With PBE, we obtain for CoAs (Pnma, orthorhombic) a lattice constant a of 5.264 Å, a lattice constant b of 3.495 Å, a lattice constant c of 5.860 Å, a density of 8.248 g/cm³, a mean distance to the nearest neighbour of 2.312 Å and a shortest distance between two atoms of 2.312 Å. When it is measured, a = 5.282, b = 3.488, c = 5.865 Å (powder X-ray diffraction, on the paper's own axes) and the density is 8.22 g/cm³ (orthorhombic, 298 K).

Calculations on BaSrTi2O6 (R3m) with PBEsol yield a lattice constant a of 5.584 Å and a lattice constant c of 13.71 Å.

Calculations on a substitutional Al impurity at the Co site (next to 4 Co, 4 Fe and 4 Ni) in Fe2Co3Ni3 (P-4m2, tetragonal) (doped with 16.7% aluminum) with PBEsol yield a lattice constant a of 3.555 Å, a lattice constant c of 6.786 Å, a mean distance from the doped site to its 12 nearest neighbours of 2.491 Å and a change in volume per atom of 1.529 %.

With r²SCAN, we obtain for a substitutional Sn impurity at the Cd site in ordered Mg0.25Cd0.25Zn0.5O (Amm2, orthorhombic) (substituted fraction x = 1/4) a lattice constant a of 3.299 Å, a lattice constant b of 7.798 Å, a lattice constant c of 8.264 Å, a mean distance from the doped site to its 4 nearest neighbours of 2.277 Å and a change in volume per atom of -1.511 %.

Calculations on B1 ScN with PBEsol yield a lattice constant a of 4.466 Å, a density of 4.397 g/cm³, a mean distance to the nearest neighbour of 2.233 Å and a shortest distance between two atoms of 2.233 Å. As measured, ScN (Fm-3m) has a = 4.498 Å (powder X-ray diffraction) and a density of 4.21 g/cm³ (B1).

With PBE, we obtain for Ga substituting for Si (next to 3 Ge, 3 Mo, 2 Si and 2 W) in WMo3Ge4Si4 (P4mm) (1 in 8) a lattice constant a of 4.645 Å, a lattice constant c of 8.133 Å, a mean distance from the doped site to its 10 nearest neighbours of 2.695 Å and a change in volume per atom of 0.749 %.

With r²SCAN+D3(BJ), we obtain for SbAsO4 (P21/m, monoclinic) a lattice constant a of 4.754 Å, a lattice constant b of 6.962 Å, a lattice constant c of 5.319 Å, a density of 4.932 g/cm³, a mean distance to the nearest neighbour of 1.745 Å and a β of the conventional cell of 94.39 °. Experiment gives it a = 4.794, b = 6.925, c = 5.307 Å (on the paper's own axes).

With PBE, we obtain for a substitutional Ga impurity at the Pt site in orthorhombic PtSi (Pnma, orthorhombic) (substituted fraction x = 1/16) a lattice constant a of 5.677 Å, a lattice constant b of 3.653 Å, a lattice constant c of 5.972 Å, a mean distance from the doped site to its 10 nearest neighbours of 2.720 Å and a change in volume per atom of 0.769 %.

With PBE, we obtain for a (111)-oriented film of Cu (with a thickness of about 8 Å) a lattice constant a of 2.568 Å, a mean distance to the nearest neighbour of 2.547 Å and a height between the outermost atoms of 6.216 Å.

With PBEsol, we obtain for PdPtSn8 (C222) a lattice constant a of 6.429 Å, a lattice constant b of 11.42 Å, a lattice constant c of 6.408 Å, a density of 8.836 g/cm³, a mean distance to the nearest neighbour of 2.783 Å and a shortest distance between two atoms of 2.781 Å.

With r²SCAN, we obtain for Ta2W2GeSi7 (Cm) a lattice constant a of 8.008 Å, a lattice constant b of 4.607 Å, a lattice constant c of 9.191 Å and a β of the conventional cell of 90.01 °.

With r²SCAN+D3(BJ), we obtain for a substitutional Mo impurity at the W site in NbWSSe3 (P3m1, trigonal) (substituted fraction x = 1/4) a lattice constant a of 3.348 Å, a lattice constant c of 12.74 Å, a mean distance from the doped site to its 6 nearest neighbours of 2.540 Å and a change in volume per atom of -0.019 %.

Calculations on ordered In0.75Ga0.25Te (I-42m, tetragonal) with PBEsol yield a lattice constant a of 8.293 Å, a lattice constant c of 6.880 Å, a density of 6.489 g/cm³, a mean distance to the nearest neighbour of 2.880 Å and a mean distance from In to its 4 nearest neighbours of 3.229 Å.

Calculations on Cd2SSe (P3m1) with r²SCAN yield a lattice constant a of 4.254 Å and a lattice constant c of 13.87 Å.

With PBEsol, we obtain for ordered InGa0.5Al0.5O3 (R-3, rhombohedral) a lattice constant a of 5.258 Å, a lattice constant c of 13.20 Å, a density of 6.659 g/cm³, a mean distance to the nearest neighbour of 1.959 Å and a shortest distance between two atoms of 1.918 Å.

With PBE, we obtain for a substitutional Mn impurity at the Mo site in MoGeSi (I4mm, tetragonal) (substituted fraction x = 1/9) a lattice constant a of 3.265 Å, a lattice constant c of 8.061 Å, a mean distance from the doped site to its 10 nearest neighbours of 2.646 Å and a change in volume per atom of -1.007 %.

Calculations on TaWMoP3 (Amm2) with PBEsol yield a lattice constant a of 3.214 Å, a lattice constant b of 3.237 Å, a lattice constant c of 16.86 Å, a density of 10.49 g/cm³, a mean distance to the nearest neighbour of 2.459 Å and a shortest distance between two atoms of 2.445 Å.

With PBE, we obtain for a (010)-oriented film of LiBC5 (film thickness ca. 12 Å, Miller–Bravais indices {10-10} in the underlying hexagonal lattice) a lattice constant a of 3.848 Å, a lattice constant b of 4.425 Å, a mean distance to the nearest neighbour of 1.528 Å and a height between the outermost atoms of 10.26 Å.

With PBE, we obtain for ordered GaAs0.8Sb0.2 (R3m, rhombohedral) a lattice constant a of 4.134 Å, a lattice constant c of 50.65 Å, a density of 5.118 g/cm³, a mean distance to the nearest neighbour of 2.504 Å and a shortest distance between two atoms of 2.479 Å.

With PBEsol, we obtain for a substitutional Cd impurity at the Li site (9-fold site) in hexagonal Li3P (P63/mmc, hexagonal) ((0001)-oriented, in-plane biaxial strain of +2%, 1 of 54 sites doped) a lattice constant a of 4.314 Å, a lattice constant c of 7.498 Å, a mean distance from the doped site to its 9 nearest neighbours of 2.787 Å and a change in volume per atom of 0.021 %.

Calculations on a substitutional Bi impurity at the Te site (6-fold site) in InSbSTe2 (R3m, rhombohedral) (substituted fraction x = 1/14) with PBE+D3(BJ) yield a lattice constant a of 4.218 Å, a lattice constant c of 27.38 Å, a mean distance from the doped site to its 6 nearest neighbours of 3.121 Å and a change in volume per atom of 0.203 %.

Calculations on ordered Ga0.75Al0.25P (Pmm2, orthorhombic) with PBE yield a lattice constant a of 3.895 Å, a lattice constant b of 7.787 Å and a lattice constant c of 5.501 Å.

Calculations on C15 YRh2 with r²SCAN yield a lattice constant a of 7.504 Å. Experimentally, it has a = 7.488 Å (C15 Cu2Mg type).

With PBE, we obtain for a substitutional P impurity at the S site (next to 4 Cd) in ordered Cd0.6Hg0.4S0.6Se0.4 (R3m, rhombohedral) (substituted fraction x = 1/12) a lattice constant a of 4.275 Å, a lattice constant c of 52.71 Å, a mean distance from the doped site to its 4 nearest neighbours of 2.522 Å and a change in volume per atom of -0.051 %.

With PBE, we obtain for ordered In0.25Ga0.75As (R3m, rhombohedral) a lattice constant a of 4.145 Å and a lattice constant c of 40.69 Å.

Calculations on Nb substituting for Ti (11-fold site) in HfTi3O8 (Cm) (16.7% Nb) with PBEsol yield a lattice constant a of 12.40 Å, a lattice constant b of 3.842 Å, a lattice constant c of 6.680 Å, a mean distance from the doped site to its nearest neighbour of 1.807 Å and a change in volume per atom of 1.768 %.

With PBEsol, we obtain for HfWNi4 (C2/m, monoclinic) a lattice constant a of 8.402 Å, a lattice constant b of 3.122 Å, a lattice constant c of 6.360 Å, a density of 12.82 g/cm³, a mean distance to the nearest neighbour of 2.506 Å and a β of the conventional cell of 112.0 °.

Calculations on a substitutional Cd impurity at the Ga site (6-fold site) in Pt2Ga3 (P-3m1, trigonal) (doped with 11.1% cadmium) with r²SCAN yield a lattice constant a of 4.301 Å, a lattice constant c of 5.232 Å, a mean distance from the doped site to its 6 nearest neighbours of 2.749 Å and a change in volume per atom of 2.371 %.

With PBEsol, we obtain for Na2Zn2SiSe (P4mm) a lattice constant a of 4.165 Å, a lattice constant c of 7.077 Å, a density of 3.839 g/cm³, a mean distance to the nearest neighbour of 2.674 Å and a mean distance from Si to its 4 nearest neighbours of 2.436 Å.

Calculations on InGaN2 (Pmc21) with PBEsol yield a lattice constant a of 3.339 Å, a lattice constant b of 5.844 Å, a lattice constant c of 5.451 Å, a density of 6.637 g/cm³, a mean distance to the nearest neighbour of 1.998 Å and a shortest distance between two atoms of 1.940 Å.

With r²SCAN, we obtain for LiLu2Pt (Fm-3m) a lattice constant a of 6.854 Å, a density of 11.39 g/cm³, a mean distance to the nearest neighbour of 2.968 Å and a shortest distance between two atoms of 2.968 Å.

Calculations on Ba2ZrSnO6 (P4/mmm) with r²SCAN yield a lattice constant a of 4.182 Å and a lattice constant c of 8.301 Å.